First-principles data

Ga3As2Sb (P31m), Te substituting for As (site 2 of 2), 1 in 12 by PBEsol+D3(BJ) (remark: doubtful: it includes the strain energy of another functional's geometry) -> energy of substitution 0.61 eV
Nb5Mo4Fe (P4/mmm), (110) surface, 9.0 Å film by DFT-r2SCAN (remark: doubtful: it includes the strain energy of another functional's geometry) -> surface energy 2.58 J/m²
WSeTe (C2/m, #12), sheet, 1-layer slab by HSE06+D3(BJ) -> WF 4.66 eV
Ga2MgSiAs4 (I-42m, #121) by DFT-HSE06 -> calculated direct band gap 1.579 eV
Sn6Mg5Ca (C2/m, #12) by DFT-PBEsol -> average volume per atom 23.8 Å³ per atom
SnTiHf2S8 (P3m1, #156), neutral sulfur monovacancy (site 4 of 8), 36 atoms per supercell, pure elements as reference by rVV10 -> defect formation enthalpy ΔHf 1.68 eV
InAlP2 (Aem2) by DFT-HSE06 -> calculated widest gap in the density of states around EF 2.247 eV, calculated highest occupied to lowest unoccupied eigenvalue gap 2.247 eV; vs experiment: In0.5Al0.5P (zincblende random alloy, F-43m): smallest direct gap 2.6 eV (film, low-temperature optical absorption)
mercury sulfide (P42/mnm, #136) by DFT-HSE06 -> calculated widest gap in the density of states around EF 0.496 eV, calculated highest occupied to lowest unoccupied eigenvalue gap 0.496 eV; vs experiment: HgS (red HgS, P3121): band gap 2.1 eV
AlPd6Ba2Sb (R-3m, #166) by SevenNet-0 (machine-learned potential) -> K0 77 GPa
ordered Ba0.5Sr0.25Ca0.25Se (P2/m, #10), neutral interstitial barium, supercell of 32 atoms by BLYP (remark: doubtful: a missing or small moment may come from starting with too little spin, or none) -> net μ_spin per cell 0.000 μB, largest atomic spin magnetic moment 0.000 μB
TaTi2Sc3N6 (C2/m, #12), neutral scandium-on-titanium antisite, supercell of 36 atoms by DFT-HSE06 -> average DOS within approximately ±0.4 eV of the Fermi level 0.236 states/eV per atom
ordered MoS1.5Te0.5 (C2/m, #12), sheet, 2 ML by r²SCAN+D3(BJ) (remark: doubtful) -> CBM effective mass 0.65 m₀